We ran PBE on Pb4TeSSe2 (No. 139) (remark: doubtful: the gap is so narrow that the bands may be inverted) and found that its orientationally averaged effective hole mass (harmonic average) is 0.116 m0.

We ran PET-OMat-S (machine-learned potential) on a neutral Si-on-C antisite (next to 3 Ge and 1 Si) in Ge3Si3C2 (No. 156) (vs. pure elements, 32 atoms/cell) and found that its defect formation enthalpy ΔHf is 0.1 eV.

When an isolated sheet of ScSb3Te6 is calculated with HSEsol (remark: doubtful: it includes the strain energy of another functional's geometry), the mixing energy relative to isostructural Sc2Te3 and Sb2Te3 sheets is -5.028 meV per atom.

When WC-type TaC (P-6m2) is calculated with r2SCAN, the DOS within ~0.4 eV of EF is 0.717 states/eV per atom.

We ran r2SCAN on the (0 0 1) lanthanum lutetium oxide surface (No. 11) (film thickness 13.3 Å) and found that its specific surface energy is 1.8 J/m².

We ran r2SCAN+rVV10 on 1T-HfS2 (P-3m1) and found that its average volume per atom is 22 Å³ per atom.

When a Re atom occupying a Mo lattice site in WMoS3Se (No. 156) (1 of 4 replaced) is calculated with PBE+D3(BJ), the lattice parameter along the a axis is 3.165 Å, the unit cell dimension c is 12.26 Å, the mean dopant–neighbour distance over the 6 closest atoms is 2.457 Å and the per-atom volume change ΔV/V0 is -1.097 %.

When the (101) surface of ThCr2Si2-type BaRu2As2 (I4/mmm) (7.9 Å film) is calculated with r2SCAN, the calculated band gap is 0.0 eV. Experimentally, bulk BaRu2As2 (I4/mmm) has a band gap of 0 eV (metallic, no gap).